First-principles data

Formula; Symmetry; System; Theory; Remark; Calculated smallest direct gap [eV]; experiment
orthorhombic Ge2Si; Pmn21, No. 31; (100) surface plane, 7.8 Å film, hydrogen-capped; HSE06; -; 1.918; -
tetradymite-type Bi2Se2Te; -; -; vdW-DF-cx; -; 0.672; Bi2Se2Te (alloy, R-3m): band gap = 0.25 eV (ARPES at 10-80 K)
ZnCd2Se2Te; P3m1; (11-20) surface, 6.6 Å film; HSE06@PBE; -; 2.275; -
monoclinic HfPt2SSe5; Cm, No. 8; 2D slab, 2 layers; LDA; doubtful: the cells may differ in a second way, such as a distortion that only some of them made, so their differences needn't come from the stated change; 0.809; -
orthorhombic antimony selenide; Pnma, No. 62; -; PBE+D3; -; 0.818; smallest direct gap = 1.17 eV (orthorhombic, 298 K)
rhombohedral InSbSTe2; R3m, No. 160; 2D slab, 1 layer; HSE06@PBE; -; 1.411; -
trigonal palladium thiophosphate; P-3m1, No. 164; -; LDA; -; 1.431; -
orthorhombic Ga2AlAs3; Cmc21, No. 36; -; LDA; -; 0.746; -
monoclinic WMoSTe3; Cm, No. 8; 2D slab, 3 layers; PBE+D3(BJ); -; 0.535; -
beta-silver telluride; -; (010) surface plane, 4.4 Å film; r2SCAN; -; 0.517; -
alpha-GeSe; Pnma; sheet, 3 layers; HSE06@PBE; -; 1.529; GeSe (Pnma): smallest direct gap = 1.52 eV (nanostructure, 4 layers, diffuse reflectance)
orthorhombic hafnium silicate; Cmmm, No. 65; (010) surface plane, 13.0 Å film; HSE06@PBE; -; 3.524; -
YNbO4; P2/c; (001) surface, 10.5 Å film; HSE06@PBE; -; 5.709; YNbO4 (C2/c): optical gap = 4.4 eV (at an unstated temperature, from Tauc plots of transmittance, on a single crystal)
w-aluminum nitride; -; (10-10) surface plane, 10.8 Å film; PBE+D4; -; 2.771; bulk AlN (wurtzite, P63mc): band gap = 6.2 eV (298 K)
NaGaTe2; I4/mcm; (101) surface, 7.8 Å film; HSE06@PBE; -; 1.865; -
monoclinic HfSnS2Se2; Pm, No. 6; -; HSE06; -; 1.250; -